Y2IrO6 (P21/c) | r²SCAN | shear modulus: 40 GPa | Young's modulus: 100 GPa
Sr2AlO3F (P4/nmm) | an estimate of Ce³⁺'s light (r²SCAN+U ΔSCF and a learned potential's force constants, scaled to measurement) | estimated energy of Ce³⁺'s 5d-4f emission: 3.26 eV
Hf3InB2 (P63/mmc) | r²SCAN | magnetic moment: 0.00 μB/atom
HoFeSi3 (Cmmm) | r²SCAN | bulk modulus: 114 GPa
orthorhombic magnesium germanium nitride | r²SCAN | shear modulus: 92 GPa | Young's modulus: 232 GPa
titanium zinc nitride (Ti₃Zn₂N) (P4₁32, no. 213) | r²SCAN+rVV10 | largest atomic moment: 0.44 μB | magnetisation: 0.32 T | size of the spin polarisation at Fermi level: 44 % | lead of parallel spins over the best other order: 8 meV per magnetic atom
AsGa₂₃N₂₄O₂₄Zn₂₄ (Cm, no. 8) | r²SCAN | density: 5.85 g/cm³ | energy above competing phases: 90 meV/atom | cohesive energy: 4.04 eV/atom
calcium magnesium oxide (Ca₅MgO₆) (C2/m, no. 12) | r²SCAN+rVV10 | density: 3.43 g/cm³ | energy above competing phases: 56 meV/atom | cohesive energy: 5.68 eV/atom
zinc-blende cadmium selenide (F-43m, no. 216), Cuᵢ | a hydrogen-like model (on r²SCAN's band mass) (remark: a hydrogen-like estimate) | defect's donor level, below the conduction-band bottom: 0.02 eV | defect's deepest level, from the nearer band edge: 0.02 eV
Mg₃P₂ (magnesium phosphide) (P-3m1, no. 164) | r²SCAN+rVV10 | density: 2.32 g/cm³ | energy above competing phases: 28 meV/atom | cohesive energy: 3.29 eV/atom [experiment: Mg3P2 (Ia-3): density 2.055 g/cm³]
rubidium barium iodide (Rb₄BaI₆) (R-3c, no. 167), (05-54) surface plane | r²SCAN+rVV10 | surface energy: 0.22 J/m2
potassium copper telluride (KCuTe) (P6₃/mmc, no. 194), (11-23) surface plane | r²SCAN | surface energy: 0.37 J/m2
barium tantalum oxide (Ba₂Ta₂O₇) (Cmcm, no. 63) | G0W0 from r²SCAN | theoretical band gap by G0W0: 4.93 eV
Ce₃Rh₄ intermetallic (R-3, no. 148), (11-20) surface plane | r²SCAN | surface energy: 1.12 J/m2
holmium platinum telluride (Ho₅Pt₂Te₂) (Cmcm, no. 63) | HSE (remark: 4f levels left out) | theoretical band gap: 0.00 eV
Fe₂Ge₂NTh₂ (C2/m, no. 12) | r²SCAN | density: 9.78 g/cm³ | energy above competing phases: 121 meV/atom | cohesive energy: 5.55 eV/atom | states at Fermi level: 0.48 per eV per atom
β-zirconium nitride iodide | HSE | theoretical band gap: 1.45 eV
TiZn₄ intermetallic (I4/m, no. 87), spin-paired calculation | r²SCAN | formation energy: -0.03 eV/atom
Th₂Cu₂Sn intermetallic (Cmmm, no. 65), (010) surface plane | RPBE | adsorption energy of O by RPBE: -2.29 eV | adsorption energy of CO by RPBE: -1.67 eV | adsorption energy of O less that of CO by RPBE: -0.62 eV
Zn7P10 (Fdd2) | r²SCAN+rVV10 | shear modulus: 49 GPa | Young's modulus: 121 GPa
copper cobalt vanadium oxide (Cu₈CoV₇O₃₂) (Fmm2, no. 42) | r²SCAN+U+rVV10 | bulk modulus: 103 GPa
CaFe₂O₄ (calcium ferrite) (Cmcm, no. 63) | r²SCAN+U+rVV10 | formation energy: -2.19 eV/atom [experiment: CaFe2O4 (Pnma): formation enthalpy -363.37 kcal/mol, or -2.251 eV/atom (298 K)]
Nb₂W₃Mo₄ intermetallic (P-3m1, no. 164), (01-13) surface plane | r²SCAN | surface energy: 3.57 J/m2
Ta₃Ga₂ intermetallic (P4/mbm, no. 127), (211) surface plane | RPBE | adsorption energy of N by RPBE: -2.26 eV
Re₂Al intermetallic (I4/mmm, no. 139), (103) surface plane | r²SCAN | surface energy: 2.93 J/m2
Al₇BN₈ (Cm, no. 8) | HSE | theoretical band gap: 5.09 eV
hafnium molybdenum oxide (Hf₂MoO₆) (P-1, no. 2) | r²SCAN+rVV10 | bulk modulus: 247 GPa
potassium barium magnesium silicide (KBaMg₂Si₂) (P4mm, no. 99) | r²SCAN | shear modulus: 19 GPa | Young's modulus: 47 GPa
clinopyroxene zinc metasilicate (C2/c, no. 15), Tc_Si | the study of a defect (r²SCAN, against HSE06's band edges) | defect's formation energy in mid-gap, under the growth that favours it: 1.93 eV
tungsten nitride (W₅N₆) (P6₃/mcm, no. 193), neutral V_W | r²SCAN+rVV10 | change of the net moment by a vacancy: 0.00 μB
perovskite CdVO3 (Pnma) | r²SCAN | bulk modulus: 210 GPa
Cd5TeS4 (I-4m2), (001) surface | r²SCAN | surface energy: 0.48 J/m2